Calculated properties

Task: estimate the r2SCAN result for PdRuY2 [No. 225].
Answer: volume 20.4 Å³/atom

Task: estimate the r2SCAN result for Ni2FeGa [Fm-3m].
Answer: density 8.68 g/cm³, energy above competing phases 29 meV/atom, cohesive energy 4.44 eV/atom and states at Fermi level 0.92 per eV per atom

Task: estimate the r2SCAN+rVV10 result for Ti3Te4 [No. 176].
Answer: largest atomic moment 0.83 μB, magnetisation 0.03 T, size of the spin polarisation at Fermi level 30 % and lead of parallel spins over the best other order -36 meV per magnetic atom

Q: What does r2SCAN give for BaN3I [No. 139]?
A: The volume is 24.2 Å³/atom.

Q: What does HSE06 give for KSbS2 [P21/c]?
A: The computed least direct gap is 2.30 eV.
Experimentally, KSbS2 (C2/c) has a band gap of 1.67 eV (polycrystal, 300 K, database entry flagged as not calculated).

Task: estimate the r2SCAN result for Ba2Tl2O3 [No. 199].
Answer: density 8.23 g/cm³, energy above competing phases -32 meV/atom and cohesive energy 4.30 eV/atom

Task: estimate the r2SCAN+rVV10 result for Li2BrO4Cl [No. 8].
Answer: volume 15.5 Å³/atom

Q: What does r2SCAN+rVV10 give for In3AgK2Se6 [No. 15]?
A: The energy of formation is -0.91 eV/atom.